With GFN1-xTB (tight binding), we obtain for Ga3PAs2 (space group C2/m, no. 12) (C2/m ordering, 56% unlike pairs) (remark: doubtful) a volume per atom of 19 Å^3/atom.
With MACE-MPA-0 (machine-learned potential), we obtain for MnFeNi6 (space group P4/mmm) (at 2 GPa) a volume per atom of 11 Å^3/atom.
Calculations on CrReO6 (space group P4/mmm, no. 123) with DFT-r2SCAN yield a volume per atom of 13 Å^3/atom.
With DFT-r2SCAN, we obtain for TiAg6Al5 (space group Cmmm) (+1% biaxial strain in the (001) plane) a volume per atom of 17 Å^3/atom.
With DFT-PBEsol, we obtain for mitrofanovite Pt3Te4 (space group R-3m, no. 166) (at 1 gigapascals) a volume per atom of 23 Å^3/atom. In experiments on Pt3Te4 (R-3m) at ambient pressure, the volume is 23.21 Å³/atom (diffraction).
With PET-MAD-S 1.6 (machine-learned potential), we obtain for cubic TiS2 (uniaxially strained by -1.6% along [001]) a volume per atom of 19 Å^3/atom. When unstrained TiS2 (C2/m) is measured, the volume is 39.12 Å³/atom (diffraction).
With DFT-r2SCAN, we obtain for Ta2VPd9 (space group P4/mmm, no. 123) a volume per atom of 15 Å^3/atom.
With revTPSS, we obtain for LiAgCrO4 (space group I-4, no. 82) (uniaxially strained by +2.4% along [001]) a volume per atom of 15 Å^3/atom.
With MACE-MPA-0+D3(BJ) (machine-learned potential), we obtain for K4Li2AlGaP4 (space group I222, no. 23) (+1.5% (001) biaxial strain) a volume per atom of 23 Å^3/atom.
With DFT-PBEsol, we obtain for AuSn (space group P2_1/m, no. 11) a volume per atom of 21 Å^3/atom. As measured, AuSn (P63/mmc) has a volume of 22.35 Å³/atom (diffraction).
With PET-OMat-S (machine-learned potential), we obtain for ZrTiN2 (space group C2/m) (-3% uniaxial strain along [100]) a volume per atom of 11 Å^3/atom.
With optPBE-vdW, we obtain for Ta5Ir4Pd (space group P4/mmm, no. 123) a volume per atom of 16 Å^3/atom.
With vdW-DF-C09, we obtain for Mg3Hg2Se2Te3 (space group Imm2, no. 44) a volume per atom of 31 Å^3/atom.
With DFT-r2SCAN, we obtain for ordered MgS0.5Te0.5 (space group Pmc2_1, no. 26) a volume per atom of 28 Å^3/atom.
Calculations on BeZnHg3Te5 (space group Pm, no. 6) with DFT-HSE06 yield a volume per atom of 31 Å^3/atom.
With MACE-MPA-0 (machine-learned potential), we obtain for ordered InTe0.5Se0.5 (space group Fmmm, no. 69) (-2.25% (010) biaxial strain) a volume per atom of 31 Å^3/atom.
With SevenNet-0 (machine-learned potential), we obtain for PbMg2As2O8 (space group R-3, no. 148) a volume per atom of 13 Å^3/atom.
Calculations on BP (space group P6_3/mmc, no. 194) (+0.75% (0001) biaxial strain) with r²SCAN+rVV10 yield a volume per atom of 18 Å^3/atom. Experimentally, unstrained BP (F-43m) has a volume of 11.77 Å³/atom (diffraction).
Calculations on PbB2Te4 (space group I422, no. 97) with DFT-PBEsol yield a volume per atom of 26 Å^3/atom.
Calculations on Li6WO6 (space group R-3, no. 148) with B1WC yield a volume per atom of 9 Å^3/atom.
With r²SCAN+D3(BJ), we obtain for MgIn2Se4 (space group P-42m) a volume per atom of 28 Å^3/atom.
Calculations on HfScZn4 (space group P63mc) with DFT-HSE06 yield a volume per atom of 17 Å^3/atom.
With DFT (LDA), we obtain for CaAlCl6 (space group Fm-3m, no. 225) a volume per atom of 29 Å^3/atom.
Calculations on UFe4Si4 (space group I4/m, no. 87) with DFT-PBEsol (remark: not the ground state) yield a volume per atom of 13 Å^3/atom.